Calculated properties

rigid-ion Morse (force field) predicts that Mg4SiGeO8 (space group F-43m) has a volume of 10.0 Å³ per atom. GFN1-xTB (tight binding) predicts that Al1 B6 N4 P3 (space group R3m, no. 160) has a volume of 9.3 Å³ per atom. HSE06 gives La6LuScO2 (space group Fm-3m) (+1% biaxial strain in the (001) plane) a volume of 27.7 Å³ per atom. HSE06 predicts that Au2 Cu1 Sn1 (space group R3m, no. 160) (-1% biaxial strain parallel to (10-10)) has a volume of 19.0 Å³ per atom. Experiment gives F6 Fe1 Sn1 (R-3) a volume of 14.09 Å³/atom (diffraction). r²SCAN+rVV10 predicts that F6 Fe1 Sn1 (space group R-3, no. 148) has a volume of 13.0 Å³ per atom. PBEsol gives Cd2Zn3SSe4 (space group R3m) a volume of 23.9 Å³ per atom. LDA gives CdHg2ZnTe4 (space group Amm2) a volume of 32.1 Å³ per atom. r²SCAN predicts that Hg1 Se2 Te3 Zn4 (space group R3m, no. 160) (uniaxial strain ε = -2.4% along [11-20]) has a volume of 27.2 Å³ per atom. r²SCAN gives Br1 Cd2 Cl1 Cs2 F4 (space group I4mm, no. 107) a volume of 25.9 Å³ per atom. optB86b-vdW gives V2GaC (space group P63/mmc) (+1.5% biaxial strain in the (0001) plane) a volume of 12.0 Å³ per atom. PET-OMAD-S (machine-learned potential) gives In2 N1 P1 (space group P3m1, no. 156) (under an applied pressure of 1 GPa) a volume of 19.9 Å³ per atom. Measurements on unstrained TaC (Fm-3m) find a volume of 11.04 Å³/atom (diffraction). r²SCAN+SOC gives rock-salt TaC (space group Fm-3m, no. 225) (uniaxial strain ε = +4.5% along [110]) a volume of 11.3 Å³ per atom. r²SCAN+D3(BJ) predicts that Ba2 H2 S1 (space group P-3m1, no. 164) (under an applied pressure of 1.5 GPa) has a volume of 24.6 Å³ per atom. PBEsol gives Ti1 Zr1 (space group P-3m1, no. 164) (4/4 SL) a volume of 19.6 Å³ per atom. HSE06 gives Mg2 O4 Ti1 (space group C2/m, no. 12) a volume of 11.5 Å³ per atom. HSE06 gives Au1 Cd2 Ga1 (space group R3m, no. 160) a volume of 22.1 Å³ per atom.